1. Cd3Br2 (P-3m1): DD-RSH-CAM with spin-orbit coupling computed E_g 0.48 eV
2. tetragonal ClO4Sn2Ta (P4/mmm): r²SCAN E_f -1.89 eV atom⁻¹
3. Tl3AsO4 (P63): r²SCAN+rVV10 atomic volume 19.7 Å³/atom
4. tetragonal As2BaNa2Sr (P4/nmm): r²SCAN+rVV10 ρ_calc 4.10 g/cc, signed distance to the hull of all other phases (positive above) 31 meV per atom, cohesion energy 3.14 eV atom⁻¹
5. MgO: MgO with 4 H added and 1 Mg removed, in charge state +2, structure 738ef6: r²SCAN energy referenced to the starting point -1.41 eV
6. olivine-type Al2BeO4: HSE computed E_g 8.33 eV; vs experimental value: band gap 9.0 eV (single crystal, 300 K, estimate from VUV reflection and luminescence excitation spectra)
7. orthorhombic Cs2O2Zn (Ibam): r²SCAN atomic volume 22.7 Å³/atom
8. tetragonal C2La2O (P4/nmm): r²SCAN+rVV10 E_f -1.42 eV atom⁻¹
9. orthorhombic BaBr3Cs (Pnma): an estimate of Eu²⁺'s light (r²SCAN+U ΔSCF and a learned potential's force constants) estimated Stokes shift of the Eu²⁺ emission 0.18 eV, estimated spectral width of the luminescence band of divalent europium at room temperature 161 meV
10. tetragonal KNi2S2 (I4/mmm): GGA-PBE maximum local magnetic moment 0.61 μ_B, volume magnetization μ_0M 0.00 T, spin polarization ratio at the Fermi energy (absolute value) 0.0 %, E(lowest non-FM order) − E(FM) -8 meV per magnetic atom
11. cubic In2Ni (Fm-3m), (331)-oriented surface, non-spin-polarized: r²SCAN+rVV10 surface energy 1.28 J m-2
12. CuInSe2 with 30% CuGaSe2, doped with 10^17 cm⁻³ Zn, grown at 600 °C with anion share 1 and copper share 1: VASP (PBEsol) (remark: in holes, at the solubility limit) log₁₀(doping limit/cm⁻³) 20.89
13. LiBiO3 (R-3): r²SCAN+rVV10 atomic volume 12.2 Å³/atom
14. rhombohedral Pt7Rh2Te8 (R3m): r²SCAN+rVV10 E_f -0.34 eV atom⁻¹
15. Zr2TeO6 (C2/c): r²SCAN+rVV10 atomic volume 12.6 Å³/atom
16. rhombohedral O4SiTl2Zn (R3): r²SCAN atomic volume 15.0 Å³/atom
17. rhombohedral B6Ni12Sr (R-3m): r²SCAN atomic volume 10.1 Å³/atom; vs experimental value: volume 10.42 Å³/atom (diffraction)
18. rhombohedral Cs2KPd2 (R-3): r²SCAN E_f 0.14 eV atom⁻¹
19. Cu with 0.15% Y, 60 nm grains and Σ5(100) twist boundaries: PBE segregation energy in McLean's isotherm solute content of the grain interiors 0.029 at%
20. triclinic O4PbRb4 (P-1): r²SCAN E_f -1.36 eV atom⁻¹
21. orthorhombic AcNi (Cmcm), (010)-oriented surface: r²SCAN (remark: on (010), nearest to Ac and Ni) E_FS(CH4 dissociation, adjacent fragments, r²SCAN) -0.32 eV
22. tetragonal In5SrY4 (P4/mmm), (110)-oriented surface: GGA-PBE surface energy 0.76 J m-2
23. CaCu5-type Cu5Eu, (0001)-oriented surface: RPBE RPBE-calculated carbon adsorption energy ΔE_C* 3.20 eV
24. lithium-doped CdTe with a dopant concentration of 10^16.7 cm⁻³, grown at 420 °C and anion share 0.6: our DFT code (r²SCAN) log10 hole carrier concentration (cm-3) 16.69, acceptor energy level 0.0498 eV, log₁₀(compensating charge density/cm⁻³) 12.95, log10 of the solubility limit in cm⁻³ 19.93, dopant supersaturation -0.609 eV